Simulation summary

| Crystal | Space group | Theory | Result | observed |
|---|---|---|---|---|
| La2YTiO6 | P21/c | r2SCAN | largest atom-resolved magnetic moment 0.62 μB; saturation magnetisation μ_0M_s 0.08 T; energy of the lowest non-ferromagnetic order relative to the ferromagnetic state 1 meV per magnetic atom | - |
| Na2CoO3 | Cmme | r2SCAN | volume per atom 15.8 Å3/atom | - |
| Pb2Mn3O8 | C2/m | r2SCAN+U | magnetic moment 0.69 μ_B/atom | - |
| Ho5O5Br3Cl2 | P4/n | r2SCAN+rVV10 | density 6.55 g/cm3; energy relative to competing phases 30 meV/atom | - |
| Sc2NiB6 | Pmma | PBE | elastic shear modulus 158 GPa; Young's modulus 374 GPa | - |
| calcium borohydride | P41212 | HSE06 | ΔEf -0.37 eV/atom | - |
| BaAl3Ge | I4mm | r2SCAN+rVV10 | density 4.23 g/cm3; energy relative to competing phases 58 meV/atom; cohesive energy 3.84 eV/atom; electronic density of states at the Fermi level N(EF) 0.48 per eV per atom | - |
| Ag2HgO2 | C2/c | r2SCAN+rVV10 | volume per atom 16.8 Å3/atom | Ag2HgO2 (P43212): volume 16.05 Å³/atom (diffraction) |